DFT results

PET-OMat-S+D3(BJ) (machine-learned potential) predicts that Na<sub>2</sub>PtI<sub>6</sub> (space group R-3, rhombohedral) (uniaxial [11-20] strain of +3%, laterally clamped) (remark: without LO-TO splitting) has a maximum zone-center phonon frequency (no LO-TO splitting) of 172 1/cm.
MACE-MPA-0 (machine-learned potential) predicts that RbCrF<sub>6</sub> (space group R-3, rhombohedral) (-2.4% (0001) biaxial strain) (remark: without LO-TO splitting) has a maximum zone-center phonon frequency (no LO-TO splitting) of 572 1/cm.
DFT-PBEsol predicts that KY2BiO6 (space group R3) (at 8 GPa) (remark: without LO-TO splitting) has a maximum zone-center phonon frequency (no LO-TO splitting) of 662 1/cm.
DFT-r2SCAN predicts that zinc-blende CoN (remark: without LO-TO splitting) has a maximum zone-center phonon frequency (no LO-TO splitting) of 643 1/cm.
r2SCAN+D3(BJ) gives Hf<sub>2</sub>ZrS<sub>3</sub>Se<sub>3</sub> (space group P3m1, trigonal) (external pressure of 2 GPa) (remark: without LO-TO splitting) a maximum zone-center phonon frequency (no LO-TO splitting) of 338 1/cm.
DFT (LDA) predicts that Si<sub>5</sub>CGe<sub>4</sub> (space group I-4m2, tetragonal) (remark: without LO-TO splitting) has a maximum zone-center phonon frequency (no LO-TO splitting) of 549 1/cm.
DFT-r2SCAN gives CsK2Cl3 (space group P-3m1) (remark: without LO-TO splitting) a maximum zone-center phonon frequency (no LO-TO splitting) of 178 1/cm.
DFT-r2SCAN gives MnAlSi (space group Pnma, orthorhombic) (remark: without LO-TO splitting) a maximum zone-center phonon frequency (no LO-TO splitting) of 520 1/cm.
DFT-PBEsol predicts that ScIr2AgB2 (space group Cmmm) (remark: without LO-TO splitting) has a maximum zone-center phonon frequency (no LO-TO splitting) of 668 1/cm.
PET-MAD-S 1.6 (machine-learned potential) predicts that Pd<sub>9</sub>AlIn<sub>2</sub> (space group Immm, orthorhombic) (+2.4% biaxial (001) strain at constant perpendicular cell length) (remark: without LO-TO splitting) has a maximum zone-center phonon frequency (no LO-TO splitting) of 211 1/cm.
DFT-r2SCAN predicts that ordered Cd<sub>0.5</sub>Hg<sub>0.5</sub>Se<sub>0.25</sub>S<sub>0.5</sub>Te<sub>0.25</sub> (space group Pm, monoclinic) (uniaxial [010] strain of +2%, laterally clamped) (remark: without LO-TO splitting) has a maximum zone-center phonon frequency (no LO-TO splitting) of 251 1/cm.
DFT-r2SCAN gives antiperovskite Ca<sub>3</sub>SnO (space group Pm-3m, cubic) (+1.5% (110) biaxial strain) (remark: without LO-TO splitting) a maximum zone-center phonon frequency (no LO-TO splitting) of 291 1/cm.
DFT-PBEsol gives CdAs<sub>2</sub> (space group I4<sub>1</sub>22, tetragonal) (-3% (001) biaxial strain) (remark: without LO-TO splitting) a maximum zone-center phonon frequency (no LO-TO splitting) of 256 1/cm.
SevenNet-l3i5 (machine-learned potential) gives Ti<sub>2</sub>Ag (space group I4/mmm, tetragonal) (-1% axial strain in the [001] direction) (remark: without LO-TO splitting) a maximum zone-center phonon frequency (no LO-TO splitting) of 273 1/cm.
DFT-r2SCAN gives GaB<sub>3</sub>Sb<sub>2</sub>As<sub>2</sub> (space group Cm, monoclinic) (-2% axial strain in the [010] direction) (remark: doubtful: differences from other cells or methods may come from unequal k-meshes, smearings or other settings; without LO-TO splitting) a maximum zone-center phonon frequency (no LO-TO splitting) of 620 1/cm.
PET-MAD-S 1.6 (machine-learned potential) predicts that SrMgAl<sub>4</sub> (space group P6/mmm, hexagonal) (-2% axial strain in the [11-20] direction) (remark: without LO-TO splitting) has a maximum zone-center phonon frequency (no LO-TO splitting) of 333 1/cm.
DFT (LDA) gives zinc-blende SrO (space group F-43m) (remark: without LO-TO splitting) a maximum zone-center phonon frequency (no LO-TO splitting) of 346 1/cm. Experimentally, SrO (Fm-3m) has a highest zone-centre phonon of 224.2 cm⁻¹ (TO mode).
DFT-PBEsol gives LaYO3 (space group Imma) (remark: without LO-TO splitting) a maximum zone-center phonon frequency (no LO-TO splitting) of 632 1/cm.
MACE-MPA-0 (machine-learned potential) gives TiZrSb (space group I4mm, tetragonal) (remark: without LO-TO splitting) a maximum zone-center phonon frequency (no LO-TO splitting) of 190 1/cm.
DFT-r2SCAN predicts that Na<sub>2</sub>YBiTe<sub>3</sub>Se (space group Pm, monoclinic) (-1% (010) biaxial strain) (remark: without LO-TO splitting) has a maximum zone-center phonon frequency (no LO-TO splitting) of 181 1/cm.
PET-OMat-S (machine-learned potential) predicts that ordered Mg<sub>0.25</sub>Cd<sub>0.5</sub>Hg<sub>0.25</sub>S (space group I-42m, tetragonal) (remark: without LO-TO splitting) has a maximum zone-center phonon frequency (no LO-TO splitting) of 328 1/cm.
DFT-r2SCAN gives CrNiIrPt (space group Pmmm) (remark: without LO-TO splitting) a maximum zone-center phonon frequency (no LO-TO splitting) of 241 1/cm.
DFT-PBEsol predicts that ordered Cd<sub>0.2</sub>Zn<sub>0.8</sub>Se (space group I-4m2, tetragonal) (in the MgZn<sub>4</sub>Se<sub>5</sub> lattice) (remark: without LO-TO splitting) has a maximum zone-center phonon frequency (no LO-TO splitting) of 238 1/cm.
DFT-r2SCAN gives WTi<sub>3</sub>C<sub>4</sub> (space group Amm2, orthorhombic) (remark: without LO-TO splitting) a maximum zone-center phonon frequency (no LO-TO splitting) of 766 1/cm.